{"compound": "K2RhO2F", "space_group": "P-3m1", "method": "GGA-PBEsol", "bulk modulus B [GPa]": 95}
{"compound": "Lu2AlSi2", "space_group": "Immm, #71", "method": "r²SCAN", "cell volume per atom [Å³/atom]": 18.9, "lab value": "volume 19.07 Å³/atom (diffraction)"}
{"compound": "AlB4P4Sb", "space_group": "I-4, #82", "method": "HISS", "theoretical bandgap [eV]": 2.07}
{"compound": "calcite-type zinc(II) carbonate", "system": "-3% biaxial strain in the (11-20) plane, other dimensions held", "method": "LDA", "theoretical bandgap [eV]": 3.60}
{"compound": "RbLiZnS2", "space_group": "C2/c, #15", "system": "+1.5% biaxial strain in the (100) plane", "method": "HISS", "theoretical smallest direct gap [eV]": 4.196}
{"compound": "HgInPTe", "space_group": "R3m, #160", "system": "+3% biaxial strain in the (10-10) plane", "method": "GGA-PBEsol", "cell volume per atom [Å³/atom]": 30.5}
{"compound": "RbLi2Bi", "space_group": "R3m, #160", "method": "GGA-PBEsol", "crystal density [g/cm^3]": 3.847, "mean nearest-neighbor separation [Å]": 2.953, "lattice parameter a [Å]": 4.882, "⟨d_NN⟩ (Bi site, 6-fold coordination) [Å]": 2.850}
{"compound": "Sr2HfO3F2", "space_group": "P4/nmm, #129", "method": "SevenNet-l3i5 (machine-learned potential)", "remark": "without LO-TO splitting", "maximum zone-center phonon frequency (no LO-TO splitting) [cm-1]": 719}
{"compound": "Ag10PtAu", "space_group": "Fmmm, #69", "system": "+3% biaxial strain in the (100) plane", "method": "EAM (force field)", "strain energy [meV per atom]": 13.66, "average in-plane normal stress (+ tensile, − compressive) [GPa]": 4.134}
{"compound": "Ru2AgCu5", "space_group": "P4/mmm", "method": "PET-OMat-S (machine-learned potential)", "remark": "doubtful: the cell is unstable against strain in DFT", "C11 [GPa]": 293.9, "C12 [GPa]": 26.62, "C13 [GPa]": 136.1, "C33 [GPa]": 277.1, "C44 [GPa]": 81.93}
{"compound": "TiCrNiAl", "space_group": "F-43m", "method": "r²SCAN", "lattice parameter a [Å]": 6.073, "crystal density [g/cm^3]": 5.502, "mean nearest-neighbor separation [Å]": 2.630, "minimum first-shell distance around Ni [Å]": 2.630, "longest Ni–neighbour distance in the first coordination sphere [Å]": 2.630}
{"compound": "TaNiGa", "space_group": "F-43m", "system": "+2% biaxial strain in the (001) plane", "method": "optB88-vdW", "strain energy [meV per atom]": 10.98, "average in-plane normal stress (+ tensile, − compressive) [GPa]": 5.501}